[PET-OMat-S (machine-learned potential)] LiMg (space group P-6m2): E_f = -0.04 eV per atom
[DFT-PBE] moissanite-6H (carborundum): electron band mass = 0.50 mₑ; vs lab value: electron mass 0.61 m_e (6H)
[MACE-MPA-0 (machine-learned potential)] CsTe2Se6 (space group R-3m): volume = 36.0 A^3/atom
[DFT-PBEsol] 2H-indium monoarsenide (remark: doubtful): C44 = 20.96 GPa, ν (Hill average) = 0.311, Vickers hardness (empirical model) = 3.690 GPa, aggregate compressional wave velocity V_P = 3.988 km/s, polycrystalline transverse sound velocity = 2.087 km/s, θ_D from the mean sound velocity = 228.7 K; vs lab value: InAs (F-43m): Poisson's ratio 0.282 (isotropic average of measured elastic constants), longitudinal speed of sound 4.28 km/s, transverse speed of sound 2.35 km/s; InAs (sphalerite, F-43m): Vickers hardness 3.3 GPa; InAs (zinc blende, F-43m): Debye temperature 247 K
[PET-OMat-S (machine-learned potential)] body-centered tetragonal indium metal: volume = 27.5 A^3/atom; vs lab value: volume 26.02 Å³/atom (diffraction)
[MACE-MPA-0+D3(BJ) (machine-learned potential)] ScInAl2O6 (space group R3): isotropic shear modulus μ (Hill approximation) = 101.2 GPa, Young's modulus (Voigt–Reuss–Hill average) = 254.8 GPa, C11 = 372.5 GPa, C12 = 159.8 GPa, C13 = 92.16 GPa, C33 = 229.0 GPa
[DFT-PBE] Zn2SeTe (space group P3m1): electron band mass = 0.08 mₑ
[PW91] Nb3Sn (niobium stannide) (space group Pm-3m), -0.5% biaxial strain parallel to (111): D(E) averaged from about 0.2 eV below to about 0.2 eV above E_F = 1.033 states/eV per atom, strain-induced change in total energy = 0.738 meV/atom, mean in-plane stress (negative in compression) = -1.485 GPa
[PET-OMat-S (machine-learned potential)] Heusler Ni2ZnGe: frequency of the lowest Γ-point optical mode (negative values denote imaginary frequencies) = 140.6 cm⁻¹
[DFT (LDA)] h-boron nitride (space group P6_3/mmc): E_f = -1.51 eV per atom; vs lab value: formation enthalpy -254 kJ/mol (hexagonal (graphite-like))
[DFT-PBEsol] CsRbMnH6 (space group F-43m): isotropic shear modulus μ (Hill approximation) = 6.07 GPa, Young's modulus (Voigt–Reuss–Hill average) = 15.84 GPa, C11 = 22.08 GPa, C12 = 9.31 GPa, C44 = 5.86 GPa, maximum local spin moment = 3.065 Bohr magnetons
[DFT-r2SCAN] Ga3Te2S (space group P-3m1): volume = 22.7 A^3/atom
[DFT-PBE] NbCo2Ni (space group P4/mmm) (remark: without LO-TO splitting): maximum zone-center phonon frequency (no LO-TO splitting) = 246 cm⁻¹
[DFT-r2SCAN] MoSeTe, 2D sheet (remark: doubtful): ionization energy = 4.89 eV
[PBE+U] PtMn3O7 (space group P2_1/m): maximum local spin moment = 3.750 Bohr magnetons
[r²SCAN+D3(BJ)] SnMgO2 (space group P4mm): calculated energy gap = 1.83 eV
[DFT-PBEsol] Li4Co4PAs3 (space group Amm2): volume = 13.5 A^3/atom
[PBE+U] Cs2Fe3TiF12 (space group C2/m): unit-cell edge length a = 12.99 angstrom, cell length b = 7.523 angstrom, unit-cell edge length c = 7.732 angstrom, β (conventional cell) = 124.0 deg
[HSE06@PBE] SnS2 (stannic sulfide), 2D sheet: conduction band minimum below the vacuum level = 5.03 eV
[DFT-PBE] dhcp copper: electronic density of states at the Fermi level N(E_F) = 0.301 states/eV per atom, average electron speed at the Fermi level = 9.778 10⁵ m/s
[GLLB-SC] NaNF6 (space group Fm-3m): calculated E_g^dir = 4.077 eV
[DFT-PBEsol] monoclinic zirconium oxide, -2% biaxial strain parallel to (001): unit-cell edge length a = 5.026 angstrom, cell length b = 5.108 angstrom, unit-cell edge length c = 5.400 angstrom, calculated density = 5.977 g/cc, mean nearest-neighbor separation = 2.052 angstrom, shortest bond length from O to its first coordination sphere = 2.014 angstrom; vs lab value: ZrO2 (monoclinic (baddeleyite), P21/c): a = 5.145, b = 5.208 Å (on the paper's own axes); unstrained ZrO2 (baddeleyite, P21/c): density 5.69 g/cm³
[DFT-PBE] Cd6SSe5 (space group P2/m): E_f = -0.47 eV per atom
[DFT-PBEsol] HfZrN2 (space group P-6m2), -3.6% biaxial strain parallel to (0001): D(E) averaged from about 0.2 eV below to about 0.2 eV above E_F = 0.290 states/eV per atom, strain-induced change in total energy = 60.05 meV/atom, mean in-plane stress (negative in compression) = -23.69 GPa